G0W0 from HSE06 predicts that Cs2Ba3(P2O7)2 (space group P212121, orthorhombic) (structure from r2SCAN relaxation) has a calculated band gap of 8.45 eV.

In experiments on TiCo (Pm-3m), the shear modulus is 54 GPa, the Young's modulus is 143 GPa, the C11 is 203 GPa (rectangular parallelepiped resonance) and the C12 is 129 GPa (rectangular parallelepiped resonance). AM05 gives B2 TiCo (space group Pm-3m) an isotropic shear modulus of 38.8 GPa, an isotropic Young's modulus of 109 GPa, an isotropic Poisson's ratio of 0.407, an elastic constant C11 of 221 GPa, an elastic constant C12 of 183 GPa and an elastic constant C13 of 183 GPa.

Measurements on HgIn2Te4 (I-4) find a band gap of 0.86 eV (defect chalcopyrite (uncertain), 298 K). r²SCAN+rVV10 predicts that defect chalcopyrite HgIn2Te4 has a calculated least direct gap of 0.96 eV.

r²SCAN+rVV10 with independent particles and r²SCAN+rVV10's gap predicts that InBr (indium monobromide) (space group Cmcm, orthorhombic) (at the r2SCAN+rVV10 geometry) (remark: at long wavelengths) has a refractive index of 2.79 and a birefringence of 0.346.